DFT results

Compound, Space group, System, Functional, Result, experiment
cubic Cs3AuO (caesium auride oxide), Pm-3m, -, r²SCAN, net magnetization 0.00 μB/atom, -
tetragonal LaGdBi, I4/mmm, -, r²SCAN, crystal density 8.40 g/cm3; formation energy ΔEcp relative to the most competing phases -29 meV per atom; cohesive energy (E_coh) 4.32 eV per atom; Fermi-level density of states 0.58 per eV per atom, -
α-tristrontium phosphate, -, -, r²SCAN, volume per atom 12.8 Å³/atom, volume 12.76 Å³/atom (diffraction)
hexagonal TiRuSn4, P6222, -, r²SCAN, net magnetization 0.00 μB/atom, -
hexagonal Ca2LaN2, P63/mmc, -, r2SCAN+rVV10, crystal density 3.69 g/cm3; cohesive energy (E_coh) 4.82 eV per atom; Fermi-level density of states 0.16 per eV per atom, -
cubic Cs2FeVF6, Fm-3m, -, r2SCAN+U, crystal density 5.16 g/cm3; formation energy ΔEcp relative to the most competing phases 59 meV per atom, -
CsCl-type LaTl, Pm-3m, -, r²SCAN, formation energy from the elements -0.54 eV per atom, -
tetragonal BaAuAs, I41md, -, r²SCAN, crystal density 8.25 g/cm3; formation energy ΔEcp relative to the most competing phases 43 meV per atom; cohesive energy (E_coh) 3.82 eV per atom; Fermi-level density of states 0.03 per eV per atom, -
tetragonal CuIn3P2Te2, P-4m2, -, r²SCAN, net magnetization 0.00 μB/atom, -
PbCuO3, Cc, -, r²SCAN, volume per atom 12.1 Å³/atom, -
trigonal CeMg5As4, P-3m1, -, r²SCAN, largest local moment 1.07 μ_B; magnitude of the spin polarization at the Fermi level 0.0 %, -
trigonal KMg2NiH8, P-3m1, -, GGA-PBE, theoretical band gap Eg 0.00 eV, -
triclinic Y2Th5O13, P1, -, r²SCAN, theoretical minimum direct energy gap 4.31 eV, -
ilmenite sodium metabismuthate, -, -, r2SCAN+rVV10, volume per atom 14.0 Å³/atom, volume 14.30 Å³/atom (diffraction)
monoclinic AgHgI3, Cc, no spin, r2SCAN+rVV10, formation energy from the elements -0.29 eV per atom, -
monoclinic HgAu2Se2, C2/m, -, HSE06+D3, theoretical band gap Eg 0.55 eV, -